Calculated properties

According to revPBE+D3, α-strontium metasilicate has an a of 12.343 angstrom, a length of lattice vector b of 7.152 angstrom, a c of 10.962 angstrom and a β angle of 111.44 °. Experiment gives SrSiO3 (C2/c) a = 12.305, b = 7.129, c = 10.861 Å (single crystal, single-crystal diffraction, on the paper's own axes). According to revTPSS, zinc-blende ZnS (F-43m) has a long-wavelength transverse optical (TO) phonon frequency of 265 cm-1. Measurements on it find a zone-centre TO phonon of 271 cm⁻¹ (cubic, 298 K, Raman scattering). According to HSE, delafossite copper indium oxide (R-3m) has a computed minimum direct band gap of 2.65 eV. According to BLYP, Pd (palladium) (Fm-3m) has a compressional wave velocity v_p of 4.00 km/s, a shear wave velocity of 1.68 km/s and a Debye temperature T_D of 219 K. In experiments on it, the longitudinal speed of sound is 4.54 km/s (fcc, 293 K), the transverse speed of sound is 1.958 km/s (298 K, quasi-isotropic) and the Debye temperature is 274 K (bulk value). At the LAK level, monticellite (CaMgSiO4) (Pnma) shows an incompressibility of 113 GPa. When it is measured, the bulk modulus is 113 GPa (olivine, single crystal, 300 K, isothermal, K' fixed at 4, natural sample with minor Fe, high-pressure X-ray diffraction). According to revPBE, Ag₂MoI₄O₁₄ (C2/c) has a volume per atom of 18 Å³/atom. In the lab, it shows a volume of 14.80 Å³/atom (293 K, diffraction). According to MS2, wurtzite beryllium monoxide (P6₃mc) has a volume per atom of 7 Å³/atom. In the lab, it shows a volume of 6.90 Å³/atom (diffraction). At the PBE0 level, cubic perovskite CsCaCl3 (Pm-3m) shows an a of 5.439 angstrom. Experiment gives it a = 5.399 Å (cubic perovskite, 260 K, neutron powder diffraction). According to RPBE, La₁₀OSe₁₄ (I4₁/acd) has a formation energy per atom of -2.1 eV per atom. At the B3LYP level, PbB₄O₇ (lead tetraborate) (Pmn2₁) shows a volume per atom of 9 Å³/atom. Experiment gives it a volume of 8.58 Å³/atom (293 K, diffraction). At the revPBE level, B1 lanthanum monosulphide shows a volume per atom of 26 Å³/atom. Experiment gives LaS (Fm-3m) a volume of 24.24 Å³/atom (diffraction). At the rVV10 level, pyrite-type nickel disulphide (Pa-3) shows a formation energy per atom of -0.3 eV per atom. As measured, NiS2 (Pa-3) has a formation enthalpy of -130 kJ/mol.